Calculated properties

At the r2SCAN+rVV10 level, the (102) surface plane of AgCu2PSe4 [I-4] (remark: may be polar) shows a surface energy of 0.44 J/m^2.
According to r2SCAN, La4Y2O9 [P21/c] has a shear modulus μ of 52 GPa and a tensile modulus of 138 GPa.
According to r2SCAN, CoNi9 [Cmcm] has an average volume per atom of 10.6 Å3/atom.
At the HSE06 level, Bi2O3 [I213] shows a net magnetization of 0.00 μB/atom.
According to r2SCAN, Mg47Zn6OsN36 [P-6] has an average volume per atom of 12.4 Å3/atom.
According to HSE06, Cd2In2Se5 [Pm] has a calculated smallest valence-to-conduction band separation at the same k-point of 1.25 eV.
At the r2SCAN+rVV10 level, the (001) surface plane of CuInTiS4 [P4122] shows a surface energy of 0.61 J/m^2.
According to r2SCAN+rVV10, zinc blende magnesium selenide has a net magnetization of 0.00 μB/atom.
At the r2SCAN level, Ti9Ga4B12 [P-6m2] shows an incompressibility of 184 GPa.
At the r2SCAN level, Pt4Ge [Cmmm] shows a net magnetization of 0.00 μB/atom.
At the r2SCAN+U level, the (01-12) surface plane of SrNi4O8 [R-3m] shows a surface energy of 0.87 J/m^2.
At the r2SCAN level, Sc2Fe3Co [Cmcm] shows a theoretical density of 6.03 g/cm³, an energy relative to the most stable decomposition products of 17 meV atom⁻¹, an E_coh per atom of 4.70 eV per atom and a N(EF) of 0.35 per eV per atom.
At the r2SCAN level, TiVRe10N6 [P3m1] shows an average volume per atom of 11.2 Å3/atom.
According to r2SCAN, ThSnN [P4/nmm] has an incompressibility of 77 GPa.
At the TDDFT on the F centre (PBE0, in an embedded cluster) level, NaLiF2 [Pnma] shows an average TD-DFT excitation energy of the F-center absorption band of 4.18 eV, a position of the lowest-energy component of the F-center band from time-dependent DFT of 3.77 eV and a TD-DFT splitting of the F-centre absorption band of 0.89 eV.
According to HSE06, potassium triniobate [P21/m] has a calculated VBM–CBM gap of 3.95 eV. Experimentally, KNb3O8 (Cmcm) has an optical gap of 3.7 eV (at an unstated temperature, on a powder).
According to r2SCAN+rVV10, Ti27S52 [C2] has a theoretical density of 3.14 g/cm³, an energy relative to the most stable decomposition products of 17 meV atom⁻¹, an E_coh per atom of 5.22 eV per atom and a N(EF) of 0.39 per eV per atom.
At the r2SCAN level, stannite copper zinc silicon selenide shows a theoretical density of 5.27 g/cm³, an energy relative to the most stable decomposition products of 6 meV atom⁻¹ and an E_coh per atom of 3.49 eV per atom. Experimentally, Cu2ZnSiSe4 (orthorhombic, Pmn21) has a density of 5.22 g/cm³.
At the r2SCAN+rVV10 level, lithium orthovanadate [P-43m] shows a theoretical density of 2.73 g/cm³, an energy relative to the most stable decomposition products of 25 meV atom⁻¹ and an E_coh per atom of 5.20 eV per atom.
According to r2SCAN+rVV10, the (021) surface of Nb3I7 [Cmce] has a surface energy of 0.20 J/m^2.
According to r2SCAN, the (100) surface plane of BaGeAs2O6 [Pa-3] (remark: perhaps lowered by a distortion) has a surface energy of 0.47 J/m^2.
According to r2SCAN+rVV10, Cu8Ta2WS12 [I-42m] has a net magnetization of 0.00 μB/atom.
According to r2SCAN, Dy4Cu6S9 [P-3m1] has an E_f of -1.39 eV per atom.
At the RPBE level, Ni2GeAs [P-6m2] (slab: large) (remark: +0.62 eV on another face) shows a RPBE adsorption energy of O of 0.98 eV.